Calculated properties

* Al$_{2}$Ga$_{2}$PSb$_{3}$ [Pm]: r2SCAN meta-GGA mean atomic volume 26.9 Å³/atom
* gamma AlTi: MACE-MPA-0 (machine-learned potential) mean atomic volume 16.1 Å³/atom
* LaRhSn$_{3}$ [I4mm]: r2SCAN meta-GGA D$_{calc}$ 7.905 g/cm3, average nearest-neighbor distance 2.746 Å, a-axis length 4.785 Å, unit-cell parameter c 10.97 Å, mean radius of the first coordination shell around the tin site 2.886 Å
* thortveitite-type O$_{7}$P$_{2}$Zn$_{2}$, under 3 GPa pressure: HSE06@PBE calculated min. direct gap 6.727 eV
* AlAs$_{4}$Ga$_{3}$ [P3m1]: HSEsol calculated min. direct gap 1.372 eV [expt.: Ga0.75Al0.25As (alloy, F-43m): band gap 1.81 eV (film, 300 K, direct, reflectivity)]
* FLi: DFT (PBEsol) total (electronic + ionic) dielectric constant 9.2 [expt.: static permittivity 9.1 (single crystal, 298 K, 1 kHz to 10 GHz)]
* B$_{3}$CoNi$_{2}$ [C2/m], under 1.5 GPa pressure: DFT (PBEsol) mean atomic volume 7.7 Å³/atom
* quartz (O$_{2}$Si) [P3$_{2}$21], -1.5% isotropic strain within the (0001) plane: DFT (PBE) ΔE vs. the undeformed cell 1.988 meV per atom, half-trace of the in-plane stress tensor (compression negative) -1.220 GPa
* AsGaInP [P$\bar{4}$m2], -2.4% isotropic strain within the (110) plane: DFT (PBE) mean atomic volume 24.4 Å³/atom
* GeSi$_{4}$Sn [P3m1]: PET-MAD-S 1.6 (machine-learned potential) formation energy per atom 0.10 eV/atom
* Te$_{5}$Tl$_{2}$ [I4/m]: DFT (PBEsol) mean atomic volume 33.5 Å³/atom
* WC-type HfN: BLYP mean atomic volume 12.5 Å³/atom [expt.: HfN (Fm-3m): volume 11.53 Å³/atom (diffraction)]
* Ba$_{2}$CaO$_{9}$Ti$_{3}$ [P4/mmm], +1.5% isotropic strain within the (001) plane: SevenNet-0 (machine-learned potential) ΔE vs. the undeformed cell 5.538 meV per atom, half-trace of the in-plane stress tensor (compression negative) 4.544 GPa
* IrO$_{4}$Ti [Cmmm]: DFT (PBEsol) maximum first-shell Ti–neighbour separation r$_{max}$ 1.973 Å
* AlInN$_{4}$Sc$_{2}$ [R3m], R3m ordering, 20% unlike pairs: DFT (PBEsol) D$_{calc}$ 5.515 g/cm3, average nearest-neighbor distance 2.186 Å
* As$_{2}$In$_{4}$PSb [Pmm2], -1.2% isotropic strain within the (001) plane: GFN1-xTB (tight binding) ΔE vs. the undeformed cell 1.200 meV per atom, half-trace of the in-plane stress tensor (compression negative) -0.564 GPa